First-principles data

CaSb2O(PO4)2 (space group Pnma) was studied in r2SCAN, where its average volume per atom equals 13.6 Å³ per atom.
Within r2SCAN, Au8In2Ga (space group Immm) is found to have an average volume per atom of 18.6 Å³ per atom.
V₂Mo₂Al₃ (space group R-3m) was studied in r2SCAN, where its average volume per atom equals 14.4 Å³ per atom.
Within r²SCAN+U, Ag₄Cu₂F₉ (space group C2/c) is found to have an average volume per atom of 14.1 Å³ per atom.
Within r2SCAN, sodium phosphite (Na₂HPO₃) (space group P2₁/c) is found to have an average volume per atom of 11.9 Å³ per atom.
Ni₆GeTe₂ (space group I4mm) was studied in r2SCAN, where its average volume per atom equals 14.4 Å³ per atom.
Zn₁₂Al₁₇ (space group I-43m) was studied in r2SCAN, where its average volume per atom equals 15.5 Å³ per atom.
In experiments on La3RuBr3 (I4132), the volume is 31.83 Å³/atom (293 K, diffraction). Within r²SCAN+rVV10, La₃RuBr₃ (space group I4₁32) is found to have an average volume per atom of 31.3 Å³ per atom.